Computed values

[HSE06] InSn (Pmmn): computed electronic band gap = 0.00 eV; vs experiment: InSn (phase not stated): band gap = 0 eV (a metal, no gap)
[LDA] Al3V4 (I4/mmm): density of states within about 0.2 eV of the Fermi energy = 0.641 states/eV per atom
[B3LYP] MoNCl3 (P-1), neutral Cl vacancy (site 4 of 6), 40-atom cell: computed maximum bandgap in the neighbourhood of the Fermi energy = 1.616 eV, computed electronic gap between occupied and empty levels = 1.323 eV, M_tot per cell = 1 μ_B
[LDA] 2H-tungsten telluride (P63/mmc), 2D slab, 1-layer: ionization potential = 5.00 eV
[HSE06] Al3BN2P2 (11-20) (P3m1), slab thickness = 4.9 Å (remark: doubtful: it includes the strain energy of another functional's geometry): E_surf = 0.90 J m-2
[HSE06] Ti3TaC3 (Cmcm): mean atomic volume = 11.5 Å^3/atom
[LDA] SrO3 (Aea2) (remark: doubtful: it includes the strain energy of another functional's geometry): formation energy per atom = -1.73 eV/atom
[HLE17] CoAgK2H6 (P-3m1): average electron effective mass = 0.97 m0
[LDA] Hf2TaSe4Te2 (C2/m), sheet, 2 layers: E_vac − EF = 5.02 eV
[r2SCAN] Cu2Ag5 (11-20) (R-3m), slab thickness = 5.6 Å: E_vac − EF = 4.15 eV
[r2SCAN] AgCu3Pd10Mo2 (Amm2): mean atomic volume = 14.4 Å^3/atom
[rev-vdW-DF2] HfY2N3 (110) (I4/mmm), slab thickness = 9.5 Å (remark: doubtful): E_vac − EF = 2.10 eV
[AM05] Sn2Rh (I4/mcm), Cr atom occupying a Rh lattice site, site fraction 1/8: density of states within about 0.4 eV of the Fermi energy = 0.431 states/eV per atom, spin polarisation of the electronic states near the Fermi level = -4.67 %, highest spin moment of any atom = 2.548 μ_B
[PBEsol] full-Heusler Ni2MnSb, neutral Mn on the Ni site, supercell of 32 atoms: average outward breathing displacement of the defect's nearest neighbours = 0.003 Å, largest atomic shift in the host crystal = 0.024 Å
[HISS+SOC] Al3InAs3Sb (Amm2), neutral Al on the As site (next to 3 Al and 1 In), supercell of 32 atoms: computed maximum bandgap in the neighbourhood of the Fermi energy = 0.617 eV, computed electronic gap between occupied and empty levels = 0.178 eV
[r2SCAN] CdHgO2 (C2/m): mean atomic volume = 16.6 Å^3/atom; vs experiment: volume = 15.04 Å³/atom (diffraction)
[PBEsol] IrAsTe (P213), (001) surface, 9.2 Å film: conduction band minimum below the vacuum level = 4.73 eV
[LDA] Li4Si2Se3S3 (P1): formation energy per atom = -1.00 eV/atom
[HSE06] Zn2Mo3O8 (P63mc), Mn substituting for Zn (6-fold site), 1 in 4 (remark: doubtful: this method may have relaxed the cell to another structure than the given one): substitutional energy = -1.19 eV
[rVV10] Mo2Re2S7Se (Pm), neutral Mo vacancy (next to 5 S and 1 Se), 24-atom cell: density of states within about 0.4 eV of the Fermi energy = 0.558 states/eV per atom
[r2SCAN] CoY3 (001) (Pnma), slab thickness = 15.4 Å: computed electronic band gap = 0.00 eV; vs experiment: bulk CoY3 (Pnma): band gap = 0 eV (a metal, no gap)
[SevenNet-l3i5 (machine-learned potential)] Al2W3Ti3 (R32): elastic constant C44 = 73.71 GPa, polycrystalline Poisson's ratio ν (Hill average) = 0.324, longitudinal wave velocity of the polycrystalline aggregate = 5.071 km s⁻¹, polycrystalline shear wave velocity = 2.591 km s⁻¹, Debye temperature ΘD from the average sound velocity = 347.3 K
[rev-vdW-DF2] MoReS2Se2 (Pm), sheet, 1 layer: density of states within about 0.2 eV of the Fermi energy = 0.486 states/eV per atom
[r2SCAN] Zn8AgMg3 (P3m1), neutral missing Mg atom (next to 3 Ag, 1 Mg and 12 Zn), relative to the pure elements, supercell of 36 atoms: energy of formation = 1.22 eV
[optB88-vdW] AlCrMgO4 spinel (Imma): net magnetic moment μ = 0.43 μB/atom
[PBEsol+SOC] uranium dibismuthide (100) (P4/nmm), slab thickness = 4.4 Å (remark: not the ground state): net magnetic moment μ = 0.56 μB/atom
[optB88-vdW] KFeAgF6 (C2), (100) surface, 8.8 Å film: ionization potential = 7.10 eV
[HSE06] disodium peroxide (C2/m): mean atomic volume = 13.7 Å^3/atom; vs experiment: NaO (P-62m): volume = 12.40 Å³/atom (diffraction)
[r2SCAN] Al2TeSSe (Cc) (remark: doubtful): average electron effective mass = 0.48 m0
[PET-OMat-S (machine-learned potential)] CuAl2Se4 (I-42m): shear modulus (VRH average) = 20.66 GPa, E_VRH = 51.61 GPa, elastic constant C11 = 53.78 GPa, elastic constant C12 = 32.46 GPa, elastic constant C13 = 21.53 GPa, elastic constant C33 = 51.22 GPa
[r2SCAN] Sc2MgB6 (P6/mmm): bulk modulus B0 = 182 GPa
[PET-OMAD-S (machine-learned potential)] Ir2HfSc2 (P-3m1): shear modulus (VRH average) = 52.82 GPa, E_VRH = 140.8 GPa, elastic constant C11 = 218.2 GPa, elastic constant C12 = 109.8 GPa, elastic constant C13 = 109.1 GPa, elastic constant C33 = 180.2 GPa